Computed values

W2TiMoTe8 (space group P3m1), +0.8% uniaxial strain along [1-100]; rev-vdW-DF2; V/N: 26 Å³ per atom
LiNbO3-type TiMnO3, -0.8% biaxial strain in the (0001) plane; PBEsol; V/N: 10 Å³ per atom [experimental value: unstrained TiMnO3 (R-3): volume 10.89 Å³/atom (diffraction)]
Sr3N2 (space group C2/m), -1.5% uniaxial strain along [100]; r²SCAN; V/N: 21 Å³ per atom
PtZrMoSe6 (space group P3m1); r2SCAN+rVV10; V/N: 23 Å³ per atom